DFT results

[PET-OMat-S (machine-learned potential)] Ba2TiS2Se2 (I4/mmm): formation energy per atom = -1.75 eV atom⁻¹
[MACE-MPA-0 (machine-learned potential)] BaRhGa3 (I4mm): V/N = 22.3 Å³ per atom
[LDA] Mg2VI6 (P-31m, No. 162): V/N = 31.8 Å³ per atom
[r2SCAN] CsAuCuTe2 (Cmme, No. 67) (remark: without LO-TO splitting): ω_max(Γ) = 193 cm⁻¹
[r²SCAN+D3(BJ)] BaNb2O6 (C2/m): average high-frequency dielectric constant = 3.912, polarization-averaged long-wavelength refractive index = 1.978
[r²SCAN+rVV10] MgHgZn2S4 (R3m): hole conductivity effective mass (directional harmonic mean) = 0.493 m0
[r2SCAN] zircon-type LuPO4, -1.5% uniaxial strain along [001]: a-axis length = 6.829 Å, length of lattice vector c = 5.865 Å, crystal density = 6.555 g cm⁻³, average distance from each atom to its closest neighbor = 1.659 Å, shortest bond length from Lu to its first coordination sphere = 2.268 Å, maximum distance from Lu to its first-shell neighbors = 2.315 Å [observed: unstrained LuPO4 (I41/amd): a = 6.792, c = 5.954 Å (diffraction), density 6.53 g/cm³]
[r²SCAN0] Cd6Zn2Se5Te3 (P3m1): calculated electronic band gap = 1.82 eV
[r2SCAN] InGaP2 (Cmmm), at 3 GPa (remark: without LO-TO splitting): ω_max(Γ) = 399 cm⁻¹ [observed: InGaP2 (alloy, F-43m) at ambient pressure: highest zone-centre phonon 372 cm⁻¹ (infrared transmission)]
[DSH] Al2PAs (Pmc2_1, No. 26): calculated electronic band gap = 2.51 eV
[PBEsol] ZrRhPtIn (I-4m2, No. 119): lowest zone-center optical phonon frequency (negative if imaginary) = 117.5 cm⁻¹
[PBEsol] CdHg2MgTe4 (I-4, No. 82) (remark: without LO-TO splitting): ω_max(Γ) = 245 cm⁻¹
[HSE06] Ag2PSe4 (I-42m) (remark: doubtful: it includes the strain energy of another functional's geometry): formation energy per atom = -0.08 eV atom⁻¹
[PBEsol] LiSc2O3H (Immm, No. 71): transverse elastic wave velocity in the polycrystal = 5.200 km s⁻¹, Debye temperature from elastic constants = 839.0 K
[PBEsol] SrGe2Se3 (P-3m1, No. 164): lowest zone-center optical phonon frequency (negative if imaginary) = -29.40 cm⁻¹
[PBEsol] HfRu2Si2 (I4/mmm, No. 139), on the lattice of HfNi2Si2: c-axis resistivity scaling figure of merit (ρ_0λ) = 6.254 10⁻¹⁶ Ω m²